Simulation summary

compound & space group & case & method & remark & result & observed \\
\hline
zinc-blende boron phosphide & F$\bar{4}$3m & - & GGA-PBEsol & - & compression modulus 169 GPa & bulk modulus = 173 GPa (zinc blende, elastic measurements) \\
Rb4ICl3 & Pm-3m & - & GGA-PBE & - & harmonic average of the effective mass of holes over crystal directions 1.383 mₑ; Hill shear modulus 6.57 GPa; aggregate Young's modulus Y (VRH) 16.71 GPa; maximum phonon frequency at Γ (simulation cell) 115.5 cm^-1; Voigt-Reuss-Hill Poisson ratio ν$_{VRH}$ 0.272; speed of sound (longitudinal, polycrystalline) 2.718 km/s & - \\
barium hexaboride & Pm$\bar{3}$m & - & PET-OMAD-S (machine-learned potential) & - & Hill shear modulus 147.7 GPa; aggregate Young's modulus Y (VRH) 332.2 GPa; elastic constant C$_{11}$ 387.1 GPa; elastic constant C$_{12}$ 27.88 GPa; elastic constant C$_{44}$ 129.5 GPa; Voigt-Reuss-Hill Poisson ratio ν$_{VRH}$ 0.125 & Young's modulus = 385.4 GPa (293 K) \\
NbRh & P63/mmc & - & r²SCAN & - & mean density of states in a window of roughly ±0.2 eV centred on E$_F$ 0.752 states/eV per atom; average electron speed at the Fermi level 4.475 10⁵ m/s; direction-averaged ω$_p$ 5.514 eV; ω$_p$ (basal plane) 5.448 eV; c-axis unscreened plasma energy 5.645 eV; directionally averaged resistivity–mean free path product 8.816 10⁻¹⁶ Ω m² & - \\
α-lithium oxide & - & at 9 GPa & LDA & - & mean atomic volume 7 Å3/atom & Li2O (Fm-3m) at ambient pressure: volume = 8.18 Å³/atom (diffraction) \\
Ag3Sn & P-3m1 & - & GGA-PBEsol & - & ρ$_{0λ}$ within the basal plane 8.928 10⁻¹⁶ Ω m²; c-axis resistivity–mean free path product 10.90 10⁻¹⁶ Ω m² & - \\
alpha-germanium telluride & R3m & -3% biaxial strain in the (0001) plane & r²SCAN & - & mean atomic volume 27 Å3/atom & unstrained GeTe (Fm-3m): volume = 26.81 Å³/atom (diffraction) \\
CsCl-type FeTi & - & - & PET-OMAD-S (machine-learned potential) & - & Hill shear modulus 88.77 GPa; aggregate Young's modulus Y (VRH) 229.7 GPa; elastic constant C$_{11}$ 341.5 GPa; elastic constant C$_{12}$ 107.7 GPa; elastic constant C$_{44}$ 73.76 GPa; maximum phonon frequency at Γ (simulation cell) 301.7 cm^-1 & C11 = 310 GPa (B2 (CsCl type), ultrasonic resonance and velocity), C12 = 86 GPa (B2 (CsCl type), ultrasonic resonance and velocity), C44 = 74.9 GPa (B2 (CsCl type), ultrasonic resonance and velocity) \\
bcc vanadium & - & -1% biaxial strain in the (001) plane & GGA-PBE & - & ρ$_{0λ}$ within the basal plane 3.448 10⁻¹⁶ Ω m²; c-axis resistivity–mean free path product 3.507 10⁻¹⁶ Ω m²; E$_{strained}$ − E$_{unstrained}$ 1.808 meV/atom; mean biaxial stress (tension positive) -2.380 GPa & - \\
MgSeTe$_2$Zn$_2$ & I$\bar{4}$m2 & - & HSE06@PBE & - & calculated E$_g$^dir 2.311 eV & - \\
TaHf2N3 & P-6m2 & on the lattice of TaNb2N3 & LDA & - & mean density of states in a window of roughly ±0.2 eV centred on E$_F$ 0.510 states/eV per atom & - \\
Al$_2$Mo & P6/mmm & - & GGA-PBE & - & enthalpy of formation -0.1 eV atom⁻¹ & - \\
CSi$_5$ & I$\bar{4}$m2 & - & GGA-PBE & - & mean atomic volume 17 Å3/atom & - \\
gallium antimonide & - & +2% biaxial strain in the (001) plane & r²SCAN & - & E$_{strained}$ − E$_{unstrained}$ 6.393 meV/atom; mean biaxial stress (tension positive) 1.677 GPa & - \\
fluorite-type PtSn$_2$ & - & -3% uniaxial strain along [111] & r²SCAN & - & mean atomic volume 23 Å3/atom & unstrained PtSn2 (Fm-3m): volume = 22.25 Å³/atom (diffraction) \\
antifluorite rubidium sulfide & Fm$\bar{3}$m & +1.6% biaxial strain in the (001) plane & SevenNet-0 (machine-learned potential) & - & E$_{strained}$ − E$_{unstrained}$ 1.934 meV/atom; mean biaxial stress (tension positive) 0.478 GPa & - \\
niccolite (nickel arsenide) & - & - & r²SCAN & - & mean atomic volume 14 Å3/atom & volume = 14.07 Å³/atom (diffraction) \\
ruthenium & - & at 9 GPa & LDA & without LO-TO splitting & highest phonon wavenumber at q = 0 (without LO–TO splitting) 286 cm^-1 & - \\
ordered InP$_{0.75}$As$_{0.25}$ & I$\bar{4}$2m & - & GGA-PBEsol & - & harmonic average of the effective mass of holes over crystal directions 0.069 mₑ; Hill shear modulus 30.81 GPa; aggregate Young's modulus Y (VRH) 79.59 GPa; elastic constant C$_{11}$ 90.21 GPa; elastic constant C$_{12}$ 50.31 GPa & - \\
RuMg & P-6m2 & - & LDA & doubtful & mean density of states in a window of roughly ±0.2 eV centred on E$_F$ 1.004 states/eV per atom; average electron speed at the Fermi level 2.925 10⁵ m/s & - \\
TiMo2 & I4/mmm & - & GGA-PBEsol & - & lowest Γ-point phonon frequency excluding acoustic modes (imaginary reported as negative) 223.2 cm^-1; phonon-limited basal-plane resistivity at 300 K 6.814 μΩ-cm; c-axis electron-phonon resistivity at 300 K 15.73 μΩ-cm; λ$_{ep}$ 0.317; mean free path of electrons at 300 K 9.706 nm & - \\
dicalcium nitride & R$\bar{3}$m & +0.75% biaxial strain in the (0001) plane & GGA-PBEsol & - & strain perpendicular to the (0001) plane -0.165 % & - \\
HfN$_3$TiZr & I4mm & - & r²SCAN & - & c-axis resistivity–mean free path product 19.22 10⁻¹⁶ Ω m² & - \\
BCLiNi & P4/nmm & - & MACE-MPA-0 (machine-learned potential) & without LO-TO splitting & highest phonon wavenumber at q = 0 (without LO–TO splitting) 1070 cm^-1 & - \\